First-principles data

Formula	Symmetry	Case	Theory	Remark	Calculated smallest direct gap [eV]	experiment
rhombohedral SnTiMn2O6	R3	-	PBE	-	0.871	-
orthorhombic Ta2O5	Pmmn	(001) biaxial strain, ε = +0.75%	HSE06	-	4.198	unstrained Ta2O5 (Amm2): band gap 4.0 eV (powder, diffuse reflectance)
PbTiO2S	Amm2	-	PBE	-	1.516	-
SnSi3O8	C2	+1.5% uniaxial strain along [010]	PBEsol	-	3.527	-
monoclinic ordered MoS0.25Se0.25Te1.5	Pm	-	HSE06	-	1.061	-
B1 KF	-	-	GW (G0W0 from PBE)	-	9.816	band gap 10.7 eV (rocksalt)
tetragonal Zr2BiKO6	P4/mmm	-	PBEsol	-	2.608	-
trigonal ordered K0.5Rb0.5AlGeO4	P3	(0001) biaxial strain, ε = +3%	HSE06	-	5.222	-
rhombohedral ordered Ge0.5Si2.5N4	R-3m	at 3 GPa	rev-vdW-DF2	-	2.424	-
rhombohedral HfCs2Cl3I3	R3m	-	PBEsol0	-	4.193	-
PbSiBr6	C2	on the lattice of PbSiCl6	PBE+D3(BJ)	-	1.979	-
trigonal ordered Ge0.625Si0.375	P3m1	-	HSE06@PBE	-	0.948	-
rhombohedral Cs6OCl4	R-3c	-1.6% [11-20] uniaxial strain	PBE0@PBE	-	4.484	-
orthorhombic Ru2LaKO6	Amm2	-	r2SCAN+rVV10	doubtful: the gap is so narrow that the bands may be crossed or inverted	0.028	-
6H-Ta2Ba4O9	P63/m	(0001) biaxial strain, ε = -1.2%	HSEsol	-	5.637	-
monoclinic InTe	C2/m	-	WC	doubtful: the gap is so narrow that the bands may be crossed or inverted	0.172	InTe (I4/mcm): band gap 0.22 eV (polycrystal, optical absorption)
cubic TiSrO3	-	(111) biaxial strain, ε = -1%	GW (G0W0 from PBE)	-	3.667	unstrained TiSrO3 (Pm-3m): smallest direct gap 3.74 eV (photoelectrolysis quantum efficiency)
Hf3Ge3N8	R3	-	HSE06@PBE	-	2.371	-
monoclinic SnHfO4	P21	lattice fixed to that of HfTiO4	PBE	-	3.480	-
tetragonal PtK2H4	I4/mmm	-1.6% [100] uniaxial strain	HSE06@PBE	-	3.852	-
tetragonal ordered Sr0.5Ca0.5ZrO3	I-42m	-	HSE06@PBE	-	5.727	-
tetragonal ordered Zr0.5Ti0.5S2	P-4m2	-	PBE	-	0.328	-
hexagonal In2Te3	P61	-	HSE06@PBE	-	1.495	In2Te3 (F-43m): smallest direct gap 1.14 eV (298 K)
rutile (TiO2)	-	+5.4% shear deformation between [110] and [001]	GW (G0W0 from LDA)	-	3.207	unstrained TiO2 (rutile, P42/mnm): smallest direct gap 3.2 eV
Ag2TiWO6	R3	-	HSE06	-	3.048	-
monoclinic SnC3O8	C2	-	HSE06	-	4.819	-
orthorhombic NbLaSr2O6	Pmm2	(001) biaxial strain, ε = -3%	PBE0@PBE	-	5.253	-
GaI3O9	P63	+1.2% biaxial strain in the (0001) plane	PBE	-	3.376	unstrained GaI3O9 (P63): optical gap 3.94 eV (at an unstated temperature, by optical measurement)
trigonal ordered Mg0.25Zn0.75S0.5Se0.5	P3m1	-2.25% [0001] uniaxial strain	HSE06	-	2.681	-
SnSSe	-	sheet	HSEsol	-	1.262	-
orthorhombic ordered GeS0.125Te0.875	Pmmm	-	PBEsol	doubtful: the gap is so narrow that the bands may be crossed or inverted	0.060	-
monoclinic ordered Mg0.375Cd0.125Hg0.5O	Pm	-	HSE06@PBE	-	0.785	-